Calculated properties

With PET-OMAD-S (machine-learned potential), we obtain for ordered Sn₀.₁₂₅Ge₀.₈₇₅ (space group Amm2, no. 38) (+2% uniaxial strain along [100]) an elastic strain energy of 2.595 meV/atom and a longitudinal stress in uniaxial tension (+) or compression (−) of 1.666 GPa.

With PBEsol, we obtain for tetragonal zirconium oxide sulfide (space group P4/nmm, no. 129) (-2.4% biaxial strain in the (110) plane) a hole effective mass (harmonic mean over directions) of 0.474 m0, an elastic strain energy of 18.60 meV/atom and a ⟨σ∥⟩ (tension positive) of -9.591 GPa.

Calculations on InGa2P3 (space group Cmc21) with HSE06@PBE yield a theoretical band gap Eg of 1.80 eV.

Calculations on ordered Zr₀.₅Ti₀.₅O₂ (space group P4̄m2, no. 115) with PBE (remark: doubtful) yield an average electron effective mass of 1.04 m0.

Calculations on Fe₂S₃O₁₂ (space group R3̄, no. 148) (-1% biaxial strain in the (0001) plane) with MACE-MPA-0 (machine-learned potential) yield an elastic strain energy of 0.617 meV/atom and a ⟨σ∥⟩ (tension positive) of -0.713 GPa.

With MS2, we obtain for ordered W₀.₅Mo₀.₅S₂ (space group P6̄m2, no. 187) a hole effective mass (harmonic mean over directions) of 0.677 m0.

With PBE, we obtain for Mg₃SSe₂ (space group P3m1, no. 156) a hole effective mass (harmonic mean over directions) of 0.593 m0, an isotropic shear modulus μ (Hill approximation) of 17.34 GPa, a Young's modulus E in the Hill approximation of 46.48 GPa, an elastic stiffness constant C11 of 77.01 GPa and an elastic stiffness constant C12 of 36.41 GPa.

Calculations on zinc tin trioxide (ZnSnO₃) (space group R3m, no. 160) (+2.4% biaxial strain in the (0001) plane) with rev-vdW-DF2 yield an elastic strain energy of 7.499 meV/atom and a ⟨σ∥⟩ (tension positive) of 4.317 GPa.

Calculations on TaW2Mo3N6 (space group P3m1) with PBE yield a N(E) within ~0.4 eV of EF of 0.704 states/eV per atom.

With rev-vdW-DF2, we obtain for NbReTe₄ (space group P3m1, no. 156) a magnetic moment per atom of 0.14 μB per atom.

With PBE, we obtain for SnSi₆C₇ (space group R3m, no. 160) (-1% biaxial strain in the (11-20) plane) an atomic volume of 11.1 A^3/atom.

With SevenNet-0+D3(BJ) (machine-learned potential), we obtain for ordered Cs₁.₅Na₁.₅OBr (space group Fmmm, no. 69) a K0 of 23 GPa.

Calculations on alpha-NiS (space group P63/mmc) (-1.5% uniaxial strain along [1-100]) with PBE yield a N(E) within ~0.2 eV of EF of 0.655 states/eV per atom, an average electron speed at the Fermi level of 3.287 10⁵ m/s, an elastic strain energy of 0.619 meV/atom and a longitudinal stress in uniaxial tension (+) or compression (−) of -1.056 GPa.

Calculations on AlCo₂ (space group P3̄m1, no. 164) with PBEsol yield a N(E) within ~0.2 eV of EF of 1.073 states/eV per atom, a spin polarization ratio near the Fermi energy of -51.20 % and a max. atomic spin moment ms of 1.699 μ_B.

Calculations on Al₂GeSiO₇ (space group Cm, no. 8) with r²SCAN+D3(BJ)-ATM (remark: doubtful) yield a hole effective mass (harmonic mean over directions) of 1.915 m0.

With r²SCAN+D3(BJ), we obtain for ordered TaSe₁.₂₅S₀.₇₅ (space group Cm, no. 8) a theoretical band gap Eg of 0.00 eV.

With MACE-MPA-0 (machine-learned potential), we obtain for ordered InTe₀.₅S₀.₅ (space group Fmmm, no. 69) (-1% biaxial strain in the (001) plane) an atomic volume of 30.8 A^3/atom.

With HSE06, we obtain for ordered AlP₀.₄As₀.₆ (space group R3m, no. 160) a theoretical band gap Eg of 2.09 eV.

Calculations on ordered Sn₀.₅Ge₀.₅P (space group I4̄2d, no. 122) with PET-MAD-S 1.6 (machine-learned potential) yield an elastic stiffness constant C11 of 91.27 GPa, an elastic stiffness constant C12 of 51.28 GPa, an elastic stiffness constant C13 of 24.17 GPa, an elastic stiffness constant C33 of 46.74 GPa and an elastic stiffness constant C44 of 18.43 GPa.

As measured, MgSe (Fm-3m) has a bulk modulus of 62.8 GPa (powder, energy-dispersive X-ray diffraction under pressure). With SevenNet-0 (machine-learned potential), we obtain for zinc-blende MgSe (space group F-43m) a K0 of 48 GPa.

Calculations on ordered W₀.₅Mo₀.₅HfS₂.₅Se₁.₅ (space group Pm, no. 6) with r²SCAN+D3(BJ) yield an atomic volume of 20.9 A^3/atom.

With PBEsol, we obtain for Zr3Nb2N5 (space group R-3m) an atomic volume of 11.2 A^3/atom.

Calculations on NiPtTe₂ (space group R3m, no. 160) (-1.6% biaxial strain in the (0001) plane) with AM05 yield a N(E) within ~0.2 eV of EF of 0.489 states/eV per atom and an average electron speed at the Fermi level of 7.131 10⁵ m/s.

Experiment gives unstrained AgCoO2 (3-layer polytype, R-3m) a = 2.873, c = 18.336 Å (powder). Calculations on silver cobaltite (AgCoO₂) (space group R3̄m, no. 166) (-0.75% uniaxial strain along [0001]) with PBEsol yield a unit-cell parameter a of 2.849 Å, a cell length c of 18.23 Å, a crystal density of 7.729 g/cm³, a nearest-neighbor distance averaged over all atoms of 1.945 Å, a shortest Ag nearest-neighbour distance of 2.100 Å and a longest center-to-vertex distance in the Ag coordination polyhedron of 2.100 Å.